Computed values

r²SCAN gives monoclinic Cs2NaVO4 (#11) an atomic volume of 19.4 A^3/atom. In experiments on it, the volume is 20.14 Å³/atom (diffraction).
r²SCAN gives monoclinic titanium(III) oxyfluoride (TiOF) (#12) an atomic volume of 11.4 A^3/atom.
r²SCAN gives trigonal ScMgCuP2 (#156) an atomic volume of 17.6 A^3/atom.
r²SCAN gives orthorhombic W2CoNiSi2 (#63) a ρ of 12.44 g/cm^3, a cohesion energy of 6.16 eV atom⁻¹ and a N(EF) of 0.46 per eV per atom.
G₀W₀@r²SCAN, before the exciton predicts that CsSc(SH)4 (I-4) has a computed G₀W₀ quasiparticle gap (excitonic effects neglected) of 5.87 eV.
r²SCAN predicts that rhombohedral Mg2Ru5Sn2Sb (#166) has a ρ of 9.72 g/cm^3, a formation energy with respect to competing phases of 14 meV per atom, a cohesion energy of 4.59 eV atom⁻¹ and a N(EF) of 0.53 per eV per atom.
r²SCAN gives tetragonal PuCrH8 (#126) an atomic volume of 7.4 A^3/atom.
r²SCAN gives triclinic scandium zirconate (Sc4Zr3O12) (#2) a magnetic moment of 0.00 μB/atom.
r²SCAN gives monoclinic Pb2NiIrO6 (#12) a ρ of 10.30 g/cm^3, a formation energy with respect to competing phases of 88 meV per atom, a cohesion energy of 4.49 eV atom⁻¹ and a N(EF) of 0.19 per eV per atom.
r²SCAN+rVV10 predicts that tetragonal bismuth oxyiodide (BiOI) (#139) has a ΔEf of -1.07 eV atom⁻¹.
HSE06 gives rhombohedral TlTi2SbO6 (#146) a computed minimum direct band gap of 3.27 eV.
PBEsol+DMFT at 600 K, paramagnetic predicts that orthorhombic LiMn2O3 (#71) (double counting: following, kelvin: 600) has an energy gap from paramagnetic DMFT of 0.0 eV, a maximum single-axis long-lived local moment of the paramagnetic phase from DMFT of 4.3 μB and a maximum root-mean-square z component of the instantaneous local moment in DMFT of 4.42 μB.
r²SCAN predicts that monoclinic MnTcO4 (#13) has an atomic volume of 9.9 A^3/atom.
HSE06 predicts that tetragonal molybdenum ferrite (Fe2MoO4) (#91) has a computed bandgap of 1.35 eV.
r²SCAN+rVV10 gives triclinic K11Cd2Sb5 (#2) a bulk elastic modulus of 16 GPa.
r²SCAN gives monoclinic LiMnS2 (#12) a ΔEf of -1.16 eV atom⁻¹.